Computed values

PBEsol run on half-Heusler TiCoSb (F-43m), Sn substituting for Sb, 1 in 8 finished: lattice constant a = 5.824 angstrom, mean distance between the dopant and its 4 nearest neighbours = 2.546 angstrom, volume change per atom = 0.349 %
PBE run on ruthenium iridium oxide Ru3IrO8 (Pmmm), Fe_Ru (site 1 of 3), 1 in 6 finished: lattice constant a = 3.114 angstrom, b lattice parameter = 6.380 angstrom, length of lattice vector c = 6.362 angstrom, mean distance between the dopant and its 6 nearest neighbours = 1.938 angstrom, volume change per atom = -1.789 %
PBE run on ordered Hg0.5Zn0.5Te (P3m1) finished: lattice constant a = 4.525 angstrom, length of lattice vector c = 7.471 angstrom, theoretical density = 6.533 g cm⁻³, avg. NN distance r_NN = 2.737 angstrom, shortest interatomic contact = 2.684 angstrom
r2SCAN run on tantalum niobium oxide TaNbO5 (P1), Ti_Ta (site 3 of 3), 1 in 6 finished: lattice constant a = 7.024 angstrom, b lattice parameter = 7.113 angstrom, length of lattice vector c = 7.237 angstrom, mean distance between the dopant and its 5 nearest neighbours = 1.918 angstrom, volume change per atom = -0.510 %
PBEsol run on D019 trititanium aluminide, under -2.25% of biaxial strain in the (0001) plane finished: lattice constant a = 5.555 angstrom, length of lattice vector c = 4.660 angstrom; vs measured: unstrained Ti3Al (α2, D0_19, P63/mmc): a = 5.782, c = 4.629 Å
PBEsol run on indium gallium arsenide In2GaAs3 (I-4m2), Se_As (next to 2 Ga and 2 In), 1 in 15 finished: lattice constant a = 4.218 angstrom, length of lattice vector c = 17.97 angstrom, mean distance between the dopant and its 4 nearest neighbours = 2.666 angstrom, volume change per atom = 1.164 %
PBE run on ZrP2 (zirconium diphosphide) (Pnma) finished: lattice constant a = 6.504 angstrom, b lattice parameter = 3.520 angstrom, length of lattice vector c = 8.803 angstrom, theoretical density = 5.047 g cm⁻³, avg. NN distance r_NN = 2.602 angstrom, shortest interatomic contact = 2.373 angstrom; vs measured: a = 6.505, b = 3.517, c = 8.757 Å (diffraction, on the paper's own axes), density = 5.098 g/cm³ (X-ray)
PBE run on CoTiO3 (cobalt titanium trioxide) (R-3) finished: lattice constant a = 5.063 angstrom, length of lattice vector c = 14.00 angstrom; vs measured: a = 5.066, c = 13.918 Å (ilmenite type, 298 K, X-ray diffraction)